DFT results

At the PW91 level, AgGaO2 (R3m) shows an average v$_{F}$ of 1.282 10⁵ m/s.
According to PBEsol, HfC (P6$_{3}$/mmc) (remark: doubtful) has an average v$_{F}$ of 4.664 10⁵ m/s.
According to PW91, TaNbAsP (Imm2) (+2% uniaxial strain along [100]) has an average v$_{F}$ of 3.139 10⁵ m/s.
According to PW91, SiSn (Pm-3m) has an average v$_{F}$ of 13.08 10⁵ m/s and an energy relative to the P3m1 phase of 370.9 meV atom⁻¹.
At the PBE level, ZrMoN$_{2}$ (P-6m2) (-1% biaxial strain in the (10-10) plane) (remark: doubtful) shows an average v$_{F}$ of 2.500 10⁵ m/s.
According to MS2, PtAgCu2 (P4/mmm) (remark: doubtful) has an average v$_{F}$ of 8.236 10⁵ m/s.
At the PW91 level, HfMoN$_{2}$ (P-3m1) (remark: doubtful) shows an average v$_{F}$ of 3.465 10⁵ m/s.
According to RPBE, B2 CoTi (Pm-3m) has an average v$_{F}$ of 3.536 10⁵ m/s, a Hill-averaged shear modulus G$_{H}$ of 68.34 GPa, a VRH-averaged elastic modulus E of 178.4 GPa, a C$_{11}$ of 246.5 GPa, a C$_{12}$ of 105.8 GPa and a C$_{44}$ of 67.03 GPa. As measured, it has a shear modulus of 54 GPa, a Young's modulus of 143 GPa, a C11 of 203 GPa (rectangular parallelepiped resonance), a C12 of 129 GPa (rectangular parallelepiped resonance) and a C44 of 68 GPa (rectangular parallelepiped resonance).
At the r2SCAN level, TaN (P6$_{3}$mc) (remark: doubtful) shows an average v$_{F}$ of 2.592 10⁵ m/s.
According to WC, PdCo$_{3}$ (Cmmm) has an average v$_{F}$ of 2.750 10⁵ m/s, a near-E$_{F}$ spin polarization of -76.71 % and a maximum site-projected spin moment of 1.825 μ_B.
According to WC, Ga (Im-3m) (remark: doubtful) has an average v$_{F}$ of 15.72 10⁵ m/s.
At the r2SCAN level, TaNbP$_{2}$ (R-3m) (remark: doubtful) shows an average v$_{F}$ of 6.170 10⁵ m/s.
According to PW91, PbSnBi2 (P3m1) (+0.75% biaxial strain in the (0001) plane) (remark: doubtful) has an average v$_{F}$ of 5.559 10⁵ m/s.
At the LDA level, half-Heusler NbCoSb (F-43m) (+2.4% biaxial strain in the (001) plane, other dimensions held) shows an average v$_{F}$ of 1.988 10⁵ m/s, a strain energy of 24.41 meV atom⁻¹ and an average in-plane stress (σ$_{xx}$ + σ$_{yy}$)/2 (tensile > 0) of 9.014 GPa.
At the PBE level, B2 CoFe (remark: doubtful) shows an average v$_{F}$ of 3.431 10⁵ m/s.
At the r²SCAN+rVV10 level, 1T-TiSe2 (P-3m1) (remark: doubtful) shows an average v$_{F}$ of 3.961 10⁵ m/s.
At the PBE level, tetragonal NbRu shows an average v$_{F}$ of 4.671 10⁵ m/s.
At the PBE level, BaY2Zr (P-6m2) (+1% uniaxial strain along [1-100]) (remark: doubtful) shows an average v$_{F}$ of 2.382 10⁵ m/s.
According to LDA, MgIn (P-6m2) (remark: doubtful) has an average v$_{F}$ of 11.67 10⁵ m/s.
According to RPBE, FeCoMnNi (Pmmm) (on the lattice of FeCoPtNi) (remark: doubtful) has an average v$_{F}$ of 2.735 10⁵ m/s.
At the PBEsol level, InSbPAs (Pmm2) (-1.5% biaxial strain in the (010) plane) (remark: doubtful) shows an average v$_{F}$ of 6.748 10⁵ m/s.
At the rev-vdW-DF2 level, PdCuSnBi (P3m1) (on the lattice of AuCuSnBi) (remark: doubtful) shows an average v$_{F}$ of 8.363 10⁵ m/s.
At the LDA level, FeCoNi (Imm2) (+3% uniaxial strain along [010]) shows an average v$_{F}$ of 2.202 10⁵ m/s, a maximum site-projected spin moment of 2.124 μ_B, a strain energy of 3.230 meV atom⁻¹ and a σ$_{uniaxial}$ (tensile > 0) of 4.586 GPa.
According to r2SCAN, ZrN (P6$_{3}$/mmc) (-1.5% biaxial strain in the (11-20) plane, other dimensions held) (remark: doubtful) has an average v$_{F}$ of 4.792 10⁵ m/s.